Simulation summary

## ordered Ga0.4Al0.6As [No. 160]
SevenNet-0 (machine-learned potential) results
formation enthalpy: -0.4 eV/atom

## TaSbO5 [No. 107], external pressure of 8 GPa
r²SCAN+rVV10 results
cell volume per atom: 17 Å^3/atom

## Ga3AlO6 [Cm], +0.75% uniaxial strain along [001]
HSE06@PBE results
calculated bandgap energy: 4.2 eV
experiment: Al0.5Ga1.5O3 (alloy, monoclinic beta, C2/m): band gap = 5.15 eV (film, XPS energy loss onset)

## TaNb3N4 [Pmm2], -3% uniaxial strain along [010]
DFT-PBE results
remark: doubtful: the gap is so narrow that the bands may be inverted
mh* (harmonic average over directions): 0.830 m₀

## SiCO4 [No. 65], external pressure of 4 GPa
GW (G0W0@PBE) results
calculated bandgap energy: 3.9 eV

## Mo [Im-3m]
DFT-PBEsol results
length of lattice vector a: 3.131 Å
mass density: 10.39 g/cm^3
average nearest-neighbor distance ⟨dNN⟩: 2.711 Å
experiment: a = 3.14 Å, density = 10.2 g/cm³ (cubic)

## ordered Mg0.25Cd0.25Zn0.5O [No. 156], biaxially strained by +1.5% in the (0001) plane, cell otherwise fixed
PBE+D3(BJ) results
mh* (harmonic average over directions): 0.587 m₀

## rock-salt silver chloride [No. 225]
DFT-PBEsol results
electron band mass: 0.25 m₀
experiment: electron mass = 0.302 m_e

## PdWS3Se [No. 156]
rev-vdW-DF2 results
mass density: 6.756 g/cm^3
average nearest-neighbor distance ⟨dNN⟩: 2.433 Å
length of lattice vector a: 3.390 Å
lattice parameter c: 11.50 Å
average nearest-neighbor distance at the 6-coordinate Pd site: 2.431 Å

## ordered Ge0.5Si0.5C [No. 156], +1% isotropic strain within the (0001) plane
DFT-PBEsol results
(0001) out-of-plane strain: -0.213 %

## ordered InP0.75Sb0.25 [No. 38], uniaxially strained by +1.2% along [010]
SevenNet-0 (machine-learned potential) results
strain energy Es: 0.582 meV per atom
longitudinal stress in uniaxial tension (+) or compression (−): 0.538 GPa

## Hg3SbAs [No. 67], external pressure of 1.5 GPa
LAK results
DOS within ~0.2 eV of EF: 0.333 states/eV per atom

## AgCuCl2 [No. 166]
DFT-PBEsol results
remark: doubtful: the gap is so narrow that the bands may be crossed or inverted
calculated bandgap energy: 0.0 eV

## oP10-iron tetraboride, biaxially strained by -2.4% in the (100) plane, cell otherwise fixed
PET-MAD-S 1.6 (machine-learned potential) results
strain energy Es: 17.89 meV per atom
mean in-plane stress (negative in compression): -17.86 GPa

## HfW2Mo3N6 [P-3m1], at 6 GPa
DFT-PBEsol results
DOS within ~0.4 eV of EF: 0.384 states/eV per atom

## As3Se2S [No. 164], external pressure of 20 GPa
DFT (LDA) results
DOS within ~0.2 eV of EF: 0.419 states/eV per atom